Computed values

At the r2SCAN+rVV10 level, Ba3ScFe2O9 [P-3m1, no. 164] shows a density of states within about 0.4 eV of the Fermi level of 0.174 states/eV per atom, a spin polarisation near the Fermi level of 60.86 % and a largest spin moment on one atom of 2.967 μB.
According to DFT-r2SCAN, a neutral Hf self-interstitial in Hf2NbAl [Cmcm, no. 63] (32-atom host supercell) has a density of states within about 0.4 eV of the Fermi level of 0.849 states/eV per atom.
According to DFT-HSE06, TaNb5B8 [C2] has a volume of 10 Å³/atom.
At the DFT-r2SCAN level, Ba3Fe2BiO9 [P-3m1, no. 164] shows a lattice constant a of 5.745 Å and a lattice constant c of 7.061 Å.
At the DFT (LDA) level, Si3GeC2 [Cmc21] shows a hole mass (harmonic mean over directions) of 0.594 m_e and an energy of mixing from SiC and SiGe in the P63mc structure of 219.4 meV/atom.
According to r2SCAN+rVV10, the LiO (010) surface [Pnma, no. 62] (9.8 Å thick film) has a computed band gap of 2.6 eV. In experiments on bulk LiO (P63/mmc), the optical gap is 3.0 eV (powder, 295 K, UV/Vis diffuse reflectance).
According to DFT-HSE06, a Sb-on-Pd substitution (site 2 of 3) in tetragonal PdS (x_Sb = 6.25%) has a computed widest gap near the Fermi level of 0.255 eV and a computed gap between filled and empty levels of 0.000 eV. Experimentally, undoped PdS (P42/m) has a band gap of 1.6 eV.
At the DFT-PBEsol level, SmVO4 [I41/a] shows a net magnetic moment of 0.8 μB/atom.